Computed values

formula	space group	case	experiment	theory	result
Mg₂Zn₃S₄Se	Cm	-	-	HISS+SOC	calculated E_gap 3.68 eV
Nb3Zr3GeSi2	P-62m	-	-	PET-MAD-S 1.6 (machine-learned potential)	elastic stiffness coefficient c44 78.48 GPa; maximum zone-centre phonon frequency ω_max of the modelled cell 381.3 cm-1; Poisson's ratio (Voigt–Reuss–Hill average) 0.291; polycrystalline P-wave velocity 5.776 km/s; shear sound speed (polycrystalline) 3.134 km/s; Debye temperature from elastic wave velocities 395.0 K
Hf₅C₄N	I4/m	(001) surface plane, 9.2 Å slab	-	optB88-vdW	workfunction 3.86 eV
Hf₂Ti₃CN₄	I4mm	substitutional O impurity at the N site (ON) (site 2 of 4), 1/20 substitution	-	HSE06	D(E) averaged from about 0.4 eV below to about 0.4 eV above EF 0.300 states/eV per atom
Hf₂NiC	Cmcm	(001) surface plane, 6.7 Å slab	-	BLYP	D(E) averaged from about 0.2 eV below to about 0.2 eV above EF 0.545 states/eV per atom
MgTi₄SnC₂	P6̄m2	-	-	r²SCAN	D(E) averaged from about 0.4 eV below to about 0.4 eV above EF 0.528 states/eV per atom
FeAl	Pm3̄m	substitutional Ru impurity at the Al site (RuAl), 1/16 substitution	-	PBEsol+DMFT	highest long-lived on-site d-electron moment in the paramagnetic (PM) phase 0.562 Bohr magnetons; maximum instantaneous local moment of a d shell 1.755 Bohr magnetons
SnSi₄C	Imm2	neutral Sn-site vacancy (VSn), calculated in a cell of 30 atoms	-	r²SCAN	maximum host-atom displacement Δr_max 0.590 Å
MgAg2GeS4	I-4	-	-	PET-OMat-S (machine-learned potential)	elastic stiffness coefficient c44 21.06 GPa; Poisson's ratio (Voigt–Reuss–Hill average) 0.362; polycrystalline P-wave velocity 4.380 km/s; shear sound speed (polycrystalline) 2.038 km/s; Debye temperature from elastic wave velocities 240.7 K
CsRbHgSn	Amm2	neutral antisite Cs on the Rb sublattice (CsRb), 32-atom supercell, elemental reference states	-	MACE-MPA-0 (machine-learned potential)	defect formation enthalpy ΔHf -0.02 eV
beta-MgMoO4	C2/m	In substituting for Mo (site 1 of 2), 1 in 4	MgMoO4 (C2/m): optical gap 4.97 eV (the energy at which the edge's Urbach tails converge, from 100 to 500 K, by optical absorption, on a single crystal)	r²SCAN	calculated largest eigenvalue gap in the neighborhood of the Fermi level 2.152 eV; calculated HOMO-LUMO energy gap ΔEHL 0.000 eV
BaCaZn	P4/nmm	(110) surface plane, 10.9 Å slab	-	BEEF-vdW	D(E) averaged from about 0.2 eV below to about 0.2 eV above EF 1.101 states/eV per atom
WMoSiGe₃	Cm	neutral Ge-site vacancy (VGe) (next to 3 Ge, 3 Mo, 2 Si and 2 W), calculated in a cell of 36 atoms	-	r²SCAN	average outward displacement of the defect's nearest neighbors -0.047 Å; maximum host-atom displacement Δr_max 0.289 Å
TiNiSi-type MnCoGe	-	(001) surface plane, 14.0 Å slab	-	HSE06	magnetic moment per atom 1.52 μB per atom
Fe₂Co₂Pd	I4/mmm	-	-	PET-OMat-S (machine-learned potential)	formation energy per atom 0.02 eV atom⁻¹
CoPdSi	P4/nmm	neutral Pd-site vacancy (VPd), 24-atom supercell, elemental reference states	-	PBEsol	defect formation enthalpy ΔHf 2.26 eV